Simulation summary

Q: What does DFT-PBE give for tin tungsten oxide (SnWO5) (I4mm)?
A: The ρ is 4.790 g/cm3, the average nearest-neighbour interatomic distance is 1.865 Å, the cell length a is 5.327 Å, the lattice parameter c is 9.348 Å and the average Sn-site bond length (5 nearest neighbors) is 2.001 Å.

Q: What does DFT-PBE give for alpha-MnS (+1.2% (001) biaxial strain) (remark: not the ground state)?
A: The ρ is 4.274 g/cm3, the average nearest-neighbour interatomic distance is 2.535 Å, the minimum distance from Mn to its nearest neighbors is 2.535 Å, the longest center-to-vertex distance in the Mn coordination polyhedron is 2.582 Å and the ε⊥ (normal to the (001) plane) is -0.609 %.
As measured, unstrained MnS (cubic, Fm-3m) has a density of 3.99 g/cm³ (theoretical density).

Q: What does DFT-PBEsol give for ordered Ge0.375Si0.625 (Cm)?
A: The ρ is 3.546 g/cm3, the average nearest-neighbour interatomic distance is 2.373 Å, the cell length a is 12.94 Å, the unit cell dimension b is 3.900 Å, the lattice parameter c is 6.754 Å and the ∠(a, c) of the conventional cell is 100.0 degrees.

Q: What does DFT-PBEsol give for Heusler MnRu2Si (Fm-3m) (remark: not the ground state)?
A: The ρ is 9.476 g/cm3, the average nearest-neighbour interatomic distance is 2.532 Å, the cell length a is 5.847 Å and the average Ru-site bond length (8 nearest neighbors) is 2.532 Å.
Experimentally, it has a = 5.887 Å (L21, 298 K).

Q: What does DFT-PBEsol give for rock-salt GeC (Fm-3m)?
A: The ρ is 6.859 g/cm3, the average nearest-neighbour interatomic distance is 2.172 Å, the cell length a is 4.344 Å and the minimum pair distance r_min around Ge sites is 2.172 Å.

Task: estimate the DFT-PBEsol result for ordered Ga0.5Al0.5P (P-4m2).
Answer: ρ 3.245 g/cm3, average nearest-neighbour interatomic distance 2.362 Å, cell length a 3.860 Å, lattice parameter c 5.451 Å and average P-site bond length (4 nearest neighbors) 2.362 Å

Q: What does DFT-PBEsol give for the Ru-Ir-Ni-Al compound RuIrNi2Al5 (Pmm2)?
A: The ρ is 6.429 g/cm3, the average nearest-neighbour interatomic distance is 2.451 Å, the cell length a is 4.121 Å, the unit cell dimension b is 4.274 Å, the lattice parameter c is 7.999 Å and the avg. 1NN shell distance (Ni site) is 2.494 Å.

Q: What does DFT-PBEsol give for the Ag-In compound Ag2In3 (C2/m) (0.5 GPa)?
A: The ρ is 8.886 g/cm3 and the volumetric strain is -0.797 %.

Task: estimate the DFT-PBEsol result for YGaInN3 (Cm).
Answer: ρ 5.965 g/cm3, average nearest-neighbour interatomic distance 2.048 Å, cell length a 6.065 Å, unit cell dimension b 10.53 Å, lattice parameter c 5.499 Å and ∠(a, c) of the conventional cell 90.28 degrees

Q: What does DFT-PBE give for antiperovskite Co3NZn?
A: The ρ is 8.112 g/cm3, the average nearest-neighbour interatomic distance is 2.027 Å, the cell length a is 3.743 Å and the average Co-site bond length (2 nearest neighbors) is 1.872 Å.
Measurements on it find a = 3.764 Å.

Task: estimate the DFT-PBEsol result for SnHf2SiO8 (Cmm2).
Answer: ρ 7.836 g/cm3, average nearest-neighbour interatomic distance 1.916 Å, cell length a 6.555 Å, unit cell dimension b 6.607 Å, lattice parameter c 6.183 Å and average Hf-site bond length (6 nearest neighbors) 2.076 Å

Task: estimate the DFT-PBE result for SnOS (P213) (+2% uniaxial strain along [110]).
Answer: ρ 5.633 g/cm3, average nearest-neighbour interatomic distance 2.303 Å, minimum distance from S to its nearest neighbors 2.626 Å, longest center-to-vertex distance in the S coordination polyhedron 3.339 Å and mean transverse normal strain -0.777 %
As measured, unstrained SnOS (phase not stated) has a density of 5.31 g/cm³ (experimental, not X-ray).

Q: What does DFT-PBEsol give for Au4FN (P-43m)?
A: The ρ is 12.52 g/cm3.

Task: estimate the DFT-PBE result for lead germanide (PbGe) (P63mc) (4.5 GPa).
Answer: ρ 7.752 g/cm3, average nearest-neighbour interatomic distance 2.687 Å and minimum pair distance r_min around Pb sites 2.687 Å

Q: What does r2SCAN+D3(BJ) give for H12CuSiN2O6 (P-1)?
A: The ρ is 2.595 g/cm3, the average nearest-neighbour interatomic distance is 1.076 Å, the cell length a is 4.584 Å, the unit cell dimension b is 5.243 Å, the lattice parameter c is 6.367 Å and the average Si-site bond length (6 nearest neighbors) is 1.796 Å.

Q: What does DFT-PBEsol give for O7ScSi2Y (C2/m) (C2-type order, 67% pairs of dissimilar atoms)?
A: The ρ is 3.755 g/cm3, the average nearest-neighbour interatomic distance is 1.731 Å, the cell length a is 10.38 Å, the unit cell dimension b is 8.657 Å, the lattice parameter c is 6.695 Å and the ∠(a, c) of the conventional cell is 117.4 degrees.

Q: What does DFT-PBEsol give for gallium tantalum carbide (GaTaC2) (P63mc)?
A: The ρ is 8.521 g/cm3, the average nearest-neighbour interatomic distance is 2.016 Å, the cell length a is 3.390 Å, the lattice parameter c is 10.76 Å and the average Ta-site bond length (4 nearest neighbors) is 2.049 Å.

Q: What does DFT (r2SCAN) give for the Rh-Ni-Cu-Al compound RhNiCuAl3 (Amm2)?
A: The ρ is 6.692 g/cm3, the average nearest-neighbour interatomic distance is 2.512 Å, the cell length a is 2.922 Å, the unit cell dimension b is 4.150 Å, the lattice parameter c is 12.53 Å and the average Rh-site bond length (8 nearest neighbors) is 2.561 Å.

Task: estimate the DFT (LDA) result for MoNi2Al (Fm-3m).
Answer: ρ 8.216 g/cm3, average nearest-neighbour interatomic distance 2.508 Å, cell length a 5.792 Å and average Ni-site bond length (8 nearest neighbors) 2.508 Å

Task: estimate the DFT-PBE result for strontium lanthanum tantalum oxide (Sr2LaTaO6) (P4/mmm).
Answer: ρ 5.965 g/cm3, average nearest-neighbour interatomic distance 2.265 Å, cell length a 4.346 Å, lattice parameter c 8.715 Å and average La-site bond length (6 nearest neighbors) 2.263 Å

Q: What does DFT-PBEsol give for Pb8S3Se5 (P2/m)?
A: The ρ is 8.170 g/cm3, the average nearest-neighbour interatomic distance is 2.999 Å, the cell length a is 7.374 Å, the unit cell dimension b is 4.258 Å, the lattice parameter c is 14.12 Å and the ∠(a, c) of the conventional cell is 100.0 degrees.

Q: What does PBE+D3(BJ) give for AuH4Sb (Cmmm) (4.5 GPa)?
A: The ρ is 8.299 g/cm3, the average nearest-neighbour interatomic distance is 1.868 Å and the average Sb-site bond length (10 nearest neighbors) is 2.604 Å.

Q: What does DFT-PBE give for OSeSr2 (R-3m)?
A: The ρ is 4.709 g/cm3, the average nearest-neighbour interatomic distance is 2.809 Å, the cell length a is 4.036 Å, the lattice parameter c is 20.26 Å and the average Se-site bond length (6 nearest neighbors) is 3.039 Å.

Task: estimate the DFT-PBE result for tantalum tungsten molybdenum silicide (TaWMo2Si8) (I-4m2).
Answer: ρ 7.761 g/cm3, average nearest-neighbour interatomic distance 2.639 Å, cell length a 4.580 Å, lattice parameter c 15.94 Å and average Ta-site bond length (10 nearest neighbors) 2.655 Å

Q: What does DFT-PBE give for ordered Ga0.5Al0.5Sb (R3m)?
A: The ρ is 4.684 g/cm3, the average nearest-neighbour interatomic distance is 2.694 Å, the cell length a is 4.403 Å, the lattice parameter c is 21.55 Å and the average Sb-site bond length (4 nearest neighbors) is 2.696 Å.

Q: What does PBE+D3(BJ) give for AlB5N4P2 (P3m1)?
A: The ρ is 2.910 g/cm3, the average nearest-neighbour interatomic distance is 1.685 Å, the cell length a is 2.640 Å, the lattice parameter c is 18.81 Å and the average Al-site bond length (3 nearest neighbors) is 1.855 Å.

Q: What does DFT-PBEsol give for BeO4Te (I-4)?
A: The ρ is 3.715 g/cm3, the average nearest-neighbour interatomic distance is 1.661 Å, the cell length a is 4.953 Å, the lattice parameter c is 7.310 Å and the average Te-site bond length (4 nearest neighbors) is 1.835 Å.

Q: What does PBE+D3(BJ) give for S3Sb2 (C2/m)?
A: The ρ is 4.736 g/cm3, the average nearest-neighbour interatomic distance is 2.514 Å, the cell length a is 14.01 Å, the unit cell dimension b is 3.797 Å, the lattice parameter c is 9.002 Å and the ∠(a, c) of the conventional cell is 95.66 degrees.
Experimentally, S3Sb2 (Pnma) has a density of 4.562 g/cm³.

Q: What does DFT (r2SCAN) give for bismuth antimonide (BiSb) (P4/mmm) (initial structure: Pm)?
A: The ρ is 8.544 g/cm3, the average nearest-neighbour interatomic distance is 3.174 Å, the cell length a is 4.501 Å, the lattice parameter c is 3.174 Å and the minimum pair distance r_min around Bi sites is 3.174 Å.
When BiSb (R-3m) is measured, the density is 8.392 g/cm³ (284.15 K, specific gravity of Bi-Sb alloy).

Task: estimate the DFT (r2SCAN) result for Ge2NbSi8Zr (Amm2).
Answer: ρ 4.403 g/cm3, average nearest-neighbour interatomic distance 2.505 Å, cell length a 7.229 Å, unit cell dimension b 3.548 Å, lattice parameter c 16.29 Å and average Ge-site bond length (10 nearest neighbors) 2.985 Å

Q: What does DFT-PBE give for platinum germanide (PtGe) (F-43m)?
A: The ρ is 9.974 g/cm3, the average nearest-neighbour interatomic distance is 2.437 Å, the cell length a is 5.628 Å and the average Pt-site bond length (4 nearest neighbors) is 2.437 Å.

Q: What does DFT-PBE give for vanadium germanide (VGe2) (Pnma)?
A: The ρ is 6.977 g/cm3, the average nearest-neighbour interatomic distance is 2.578 Å, the cell length a is 6.336 Å, the unit cell dimension b is 3.433 Å, the lattice parameter c is 8.587 Å and the average V-site bond length (9 nearest neighbors) is 2.661 Å.